{"formula": "orthorhombic SSeI4", "sg": "Cmmm", "case": "at a pressure of 0.5 GPa", "xc": "PBE0@PBE", "calculated Eg (direct) [eV]": 2.139}
{"formula": "Au2ZnSnS4", "sg": "I-42m", "xc": "PBEsol", "heat of formation [eV per atom]": -0.25}
{"formula": "perovskite-type rubidium niobate", "sg": "Amm2", "xc": "GW (G0W0 from PBEsol)", "calculated Eg (direct) [eV]": 4.763}
{"formula": "tetragonal PtPb4", "sg": "P4/nbm", "case": "at a pressure of 1.5 GPa", "xc": "PBE", "remark": "doubtful: the k-mesh, or the interpolation on it, may be too coarse", "average DOS within approximately ±0.2 eV of the Fermi level [states/eV per atom]": 0.488}
{"formula": "fct iron platinum", "case": "ε_biax = -0.8% in the (001) plane", "xc": "MEAM (force field)", "E(ε) − E(0) [meV per atom]": 1.168, "mean in-plane normal stress in the tension-positive convention [GPa]": -1.805}
{"formula": "InPS4", "sg": "I-4", "case": "+0.75% biaxial strain in the (100) plane", "xc": "MACE-MPA-0 (machine-learned potential)", "E(ε) − E(0) [meV per atom]": 0.343, "mean in-plane normal stress in the tension-positive convention [GPa]": 0.282}
{"formula": "BiVO3", "sg": "P4mm", "xc": "PBEsol", "volume per atom [Å^3/atom]": 12.1}
{"formula": "trigonal In4Te2SeS", "sg": "P3m1", "xc": "PET-OMat-S+D3(BJ) (machine-learned potential)", "remark": "without LO-TO splitting", "highest phonon wavenumber at q = 0 (without LO–TO splitting) [cm^-1]": 231}
{"formula": "trigonal ScCu2InO4", "sg": "P-3m1", "xc": "MACE-MPA-0 (machine-learned potential)", "incompressibility [GPa]": 123}
{"formula": "cubic Li2NaCrF6", "sg": "Fm-3m", "xc": "PBE", "largest single-site spin moment (m_max) [μ_B]": 2.795}
{"formula": "tetragonal Sn3GeO8", "sg": "I-42m", "case": "at a pressure of 10 GPa", "xc": "PBE0", "calculated band gap Eg [eV]": 3.83}
{"formula": "γ-germanium nitride", "xc": "HSE06@PBE", "calculated band gap Eg [eV]": 3.10}
{"formula": "Ta4Ru2C3N3", "sg": "P-62m", "case": "+3% biaxial strain in the (10-10) plane", "xc": "PBEsol", "c lattice constant [Å]": 5.849, "mass density [g/cc]": 12.68, "avg. NN distance rNN [Å]": 2.190, "shortest N–neighbor distance in the first coordination shell [Å]": 2.174, "longest N–neighbour distance in the first coordination sphere [Å]": 2.458, "relative change in the (10-10) interplanar spacing [%]": -1.835}
{"formula": "rhombohedral TiMoCSi", "sg": "R3m", "xc": "AM05", "remark": "doubtful: it includes the strain energy of another functional's geometry", "heat of formation [eV per atom]": -0.48}
{"formula": "Hf3V2N5", "sg": "Immm", "xc": "PBE", "mass density [g/cc]": 10.84, "avg. NN distance rNN [Å]": 2.189, "a [Å]": 3.124, "lattice parameter b [Å]": 4.437, "c lattice constant [Å]": 15.64, "mean distance d_avg of the 6 nearest atoms from the V site [Å]": 2.206}
{"formula": "In2O2ClBr", "sg": "Pmm2", "xc": "LDA", "CBM effective mass [m0]": 0.27}
{"formula": "thortveitite-type Cd2As2O7", "sg": "C2/m", "case": "-3.6% uniaxial strain along [001], other dimensions held", "xc": "MACE-MPA-0 (machine-learned potential)", "E(ε) − E(0) [meV per atom]": 7.664, "uniaxial stress (tension positive) [GPa]": -4.749}
{"formula": "tetragonal TiGe2 (titanium digermanide)", "sg": "I4/mmm", "xc": "r2SCAN+rVV10", "remark": "doubtful: it includes the strain energy of another functional's geometry", "relative energy E_rel (reference: Fddd structure) [meV per atom]": 189.5}
{"formula": "ceria (cerium dioxide)", "sg": "Fm-3m", "xc": "vdW-DF-cx+U", "Poisson's ratio from the Hill-averaged bulk and shear moduli": 0.318, "polycrystalline P-wave velocity [km/s]": 6.591, "vt (polycrystal) [km/s]": 3.407, "Debye temperature ΘD from the average sound velocity [K]": 476.5, "experiment": "Poisson's ratio 0.3 (fluorite, 298 K), longitudinal speed of sound 6.357 km/s (cubic fluorite, ceramic, ultrasonic time of flight in Paris-Edinburgh press), transverse speed of sound 3.39 km/s (cubic fluorite, ceramic, ultrasonic time of flight in Paris-Edinburgh press), Debye temperature 455 K (polycrystal, calorimetric, T^3 term of the heat capacity below 10 K)"}
{"formula": "trigonal Li2InGa2As", "sg": "P3m1", "xc": "PBEsol", "volume per atom [Å^3/atom]": 19.1}
{"formula": "monoclinic CrSeO4", "sg": "C2/c", "xc": "PBEsol", "remark": "doubtful", "direction-averaged hole mass mh (harmonic mean) [m0]": 3.171}
{"formula": "hexagonal Sn3C2Ge", "sg": "P6_3mc", "xc": "revTPSS", "average DOS within approximately ±0.4 eV of the Fermi level [states/eV per atom]": 0.227}
{"formula": "trigonal HfMoCN", "sg": "P3m1", "case": "ε_biax = +1.5% in the (0001) plane", "xc": "TPSS", "average DOS within approximately ±0.2 eV of the Fermi level [states/eV per atom]": 0.416, "Fermi velocity averaged over the Fermi surface [10⁵ m/s]": 3.848}
{"formula": "rhombohedral Ru4GeSi3", "sg": "R3", "xc": "PBE", "remark": "doubtful: it includes the strain energy of another functional's geometry", "heat of formation [eV per atom]": -0.48}
{"formula": "Ni4GeSi3", "sg": "Pmc21", "xc": "SevenNet-0 (machine-learned potential)", "polycrystalline shear modulus in the Voigt-Reuss-Hill approximation [GPa]": 36.79, "VRH Young's modulus [GPa]": 102.3}
{"formula": "CsRbPtI6", "sg": "F-43m", "case": "-2.4% biaxial strain in the (111) plane", "xc": "r²SCAN", "E(ε) − E(0) [meV per atom]": 4.344, "mean in-plane normal stress in the tension-positive convention [GPa]": -0.728}
{"formula": "Mg2Co3Ni3C2", "sg": "Pmmm", "xc": "MACE-MPA-0 (machine-learned potential)", "incompressibility [GPa]": 153}
{"formula": "corundum-type titanium(III) oxide", "case": "uniaxial strain ε = -0.5% along [11-20]", "xc": "PBE", "volume per atom [Å^3/atom]": 10.5, "experiment": "unstrained Ti2O3 (R-3c): volume 10.44 Å³/atom (diffraction)"}
{"formula": "rhombohedral InAlPSb", "sg": "R3m", "case": "ε_biax = +2% in the (0001) plane", "xc": "SevenNet-l3i5 (machine-learned potential)", "volume per atom [Å^3/atom]": 29.3}
{"formula": "orthorhombic ScTi3C4", "sg": "Cmmm", "xc": "GFN1-xTB (tight binding)", "remark": "without LO-TO splitting", "highest phonon wavenumber at q = 0 (without LO–TO splitting) [cm^-1]": 596}
{"formula": "In3PSb2", "sg": "I-4m2", "case": "+0.5% biaxial strain in the (001) plane", "xc": "PBE", "remark": "without LO-TO splitting", "highest phonon wavenumber at q = 0 (without LO–TO splitting) [cm^-1]": 258}
{"formula": "tetragonal LuTaO4 (lutetium tantalate)", "sg": "P-4m2", "xc": "PBEsol", "remark": "without LO-TO splitting", "highest phonon wavenumber at q = 0 (without LO–TO splitting) [cm^-1]": 672}